crystal & space group & system & theory & remark & result & expt. \\
\hline
K$_{2}$CaCdP$_{2}$ & P$\bar{4}$m2, no. 115 & - & PET-OMat-S (machine-learned potential) & - & Voigt–Reuss–Hill shear modulus 16.27 GPa; Young's modulus (Voigt–Reuss–Hill average) 40.71 GPa; C$_{11}$ 56.46 GPa; C$_{12}$ 12.98 GPa; C$_{13}$ 15.90 GPa; C$_{33}$ 43.72 GPa & - \\
Ba$_{2}$N$_{2}$Br & C2/c, no. 15 & - & PET-OMat-S (machine-learned potential) & - & cell volume per atom 26.0 Å³ per atom & - \\
IrCu & P4/nmm, no. 129 & - & GGA-PBEsol & - & elastic-constant Debye temperature T$_{D}$ 377.2 K & - \\
La$_{2}$Rh$_{2}$AlSi & P4mm, no. 99 & - & PET-OMat-S (machine-learned potential) & - & lowest ω$_{opt}$(Γ) (< 0 if imaginary) 85.40 1/cm & - \\
Cu$_{3}$PTe$_{4}$ & P$\bar{4}$3m, no. 215 & - & vdW-DF3-opt1 & - & formation energy 0.07 eV atom⁻¹ & - \\
SrCaHf$_{2}$O$_{6}$ & Imm2, no. 44 & - & GGA-PBEsol & doubtful: two programs disagree under PBEsol & lowest ω$_{opt}$(Γ) (< 0 if imaginary) 29.35 1/cm & - \\
orthorhombic MgSiN2 & Pna21 & +1.5% biaxial strain in the (100) plane & HSE & - & computed direct band gap 5.780 eV & MgSiN2 (Pna21): smallest direct gap = 6.35 eV (film, optical transmittance) \\
In4SbAs5 & Imm2 & - & GGA-PBEsol & - & lowest ω$_{opt}$(Γ) (< 0 if imaginary) 27.36 1/cm & - \\